{"compound": "As₂O₆Pd", "space_group": "P3̄1m, No. 162", "method": "r2SCAN meta-GGA", "maximum magnetic moment on an individual atom [μB]": 1.36, "Js [T]": 0.00, "min(E_non-FM) − EFM [meV per magnetic atom]": -49, "experiment": "ordered moment = 1.92 μB (for Pd, at 5 K, by neutron diffraction, on a powder)"}
{"compound": "Mn2RhPb", "space_group": "I-4m2", "system": "(112) surface", "method": "DFT (PBEsol)", "WF [eV]": 4.32}
{"compound": "H₄MgNb", "space_group": "P4/mmm, No. 123", "method": "r2SCAN meta-GGA", "shear modulus of elasticity [GPa]": 54, "Young modulus [GPa]": 138}
{"compound": "FeNiO₅P", "space_group": "Pnma, No. 62", "method": "r2SCAN meta-GGA", "maximum magnetic moment on an individual atom [μB]": 3.76, "Js [T]": 0.00, "min(E_non-FM) − EFM [meV per magnetic atom]": -104}
{"compound": "Fe7Ga", "space_group": "I4/mmm", "method": "r²SCAN+DMFT at 600 K with a fixed double counting, paramagnetic", "DMFT gap in the paramagnetic phase [eV]": 0.0, "largest DMFT instantaneous on-site magnetic moment (z component) [μB]": 2.60, "largest PM-state long-lived site magnetic moment along one axis calculated with DMFT [μB]": 2.30}
{"compound": "Bi₂FeGaO₆", "space_group": "Pc, No. 7", "system": "(0 1 0) surface plane", "method": "r²SCAN+U", "surface energy γ [J m-2]": 0.89}
{"compound": "Fe₃Lu₂O₇", "space_group": "P6₃/mmc, No. 194", "method": "r2SCAN meta-GGA", "maximum magnetic moment on an individual atom [μB]": 3.72, "Js [T]": 0.00, "min(E_non-FM) − EFM [meV per magnetic atom]": -85}
{"compound": "BaF₁₀Zr₂", "space_group": "C2/c, No. 15", "system": "(1 1 2̄) surface plane", "method": "r2SCAN meta-GGA", "ionization potential [eV]": 9.64}